Within GGA-PBEsol, Ga2 Na2 Se1 Te3 (C2) is found to have a volume per atom of 31.1 Å³/atom.

the rhodium nickel antimonide RhNiSb (P4/nmm) was studied in AM05, where its volume per atom equals 14.9 Å³/atom.

LaGe2NbO8 (I-4) was studied in CAM-B3LYP, where its volume per atom equals 11.3 Å³/atom.

Within SOGGA, the rhodium zinc germanide Rh2ZnGe (Fm-3m) is found to have a volume per atom of 13.2 Å³/atom.

Within PET-OMat-S (machine-learned potential), AgAl7 intermetallic (Fmmm) is found to have a volume per atom of 16.7 Å³/atom.

Within r²SCAN, CSi7 (Pmm2) is found to have a volume per atom of 17.3 Å³/atom.

Within HISS, Ge1 O6 Sr2 Ti1 (Fm-3m) is found to have a volume per atom of 11.2 Å³/atom.

Ti2W7 intermetallic (P-3m1) was studied in r²SCAN, where its volume per atom equals 15.8 Å³/atom.

the magnesium zinc telluride MgZn2Te3 (P3m1) was studied in PET-OMAD-S (machine-learned potential), where its volume per atom equals 29.7 Å³/atom.

Within r²SCAN, the lanthanum platinum antimonide LaPtSb (P6_3/mmc) is found to have a volume per atom of 25.6 Å³/atom.

Within r²SCAN, Cd2ZnTe3 (P3m1) is found to have a volume per atom of 33.0 Å³/atom.

Within PET-OMAD-S (machine-learned potential), Ba2 F1 In1 O3 (P4/nmm) (+1% biaxial strain in the (001) plane) is found to have a volume per atom of 17.3 Å³/atom.

TiCo2Ga (Fm-3m) (+3% biaxial strain in the (001) plane) was studied in r²SCAN, where its volume per atom equals 12.5 Å³/atom. Experimentally, unstrained TiCo2Ga (Fm-3m) has a volume of 12.47 Å³/atom (diffraction).

Within PBEsol0, the lanthanum yttrium oxide LaYO4 (P1) is found to have a volume per atom of 13.7 Å³/atom.

Within SevenNet-0 (machine-learned potential), the strontium nickel germanide Sr2NiGe (R3m) is found to have a volume per atom of 33.4 Å³/atom.

Within r²SCAN, the magnesium mercury sulfide Mg3HgS4 (Cmmm) is found to have a volume per atom of 18.6 Å³/atom.